Computed values

Q: What does AM05 give for Mg3BN3 [P4/mmm] (-0.8% biaxial strain in the (001) plane)?
A: The calculated band gap is 0.4 eV.

Q: What does WC+SOC give for wurtzite AlAs [P63mc] (-3.6% uniaxial strain along [0001])?
A: The calculated band gap is 1.2 eV.
Experimentally, unstrained AlAs (phase not stated) has a band gap of 2.23 eV (4 K, indirect).

Task: estimate the HSEsol result for Al5P2As2Sb [R3m].
Answer: calculated band gap 0.8 eV

Q: What does HSE06 give for YTi2 [R-3m] (on the lattice of YSc2)?
A: The calculated band gap is 0.0 eV.

Q: What does HSE06+D3(BJ) give for LiSe5S3 [P1]?
A: The calculated band gap is 0.0 eV.

Task: estimate the GW (G0W0@r2SCAN) result for TiRuAl2 [F-43m].
Answer: calculated band gap 0.6 eV

Task: estimate the PBEsol result for AgAl3As2Se2 [P-4m2].
Answer: calculated band gap 1.0 eV

Task: estimate the HSE06 result for PdTe [R3m].
Answer: calculated band gap 0.0 eV
As measured, PdTe (P63/mmc) has a band gap of 0 eV (a metal, no gap).

Task: estimate the HSE06 result for K4IClBr2 [I-4].
Answer: calculated band gap 4.9 eV

Task: estimate the HSE06 result for LiAcPH [P4/nmm].
Answer: calculated band gap 1.2 eV

Q: What does r2SCANh give for Sn2Ge3SiN8 [R3m] (-1.5% uniaxial strain along [0001])?
A: The calculated band gap is 2.9 eV.

Q: What does r2SCAN+SOC give for Ta3Pd2 [I4/mmm]?
A: The calculated band gap is 0.0 eV.

Q: What does mTASK give for BaSrCrTaO6 [F-43m] (at 8 GPa) (remark: not the ground state)?
A: The calculated band gap is 2.5 eV.

Task: estimate the HSE06 result for Cu3Au-type ZnPt3 (on the lattice of CoPt3).
Answer: calculated band gap 0.0 eV

Q: What does r²SCAN give for MgZn2S3 [I-4m2] (+1.5% shear strain between [001] and [110])?
A: The calculated band gap is 3.0 eV.

Task: estimate the HSE12s result for BaSr3Hf4O12 [P4/mmm].
Answer: calculated band gap 5.5 eV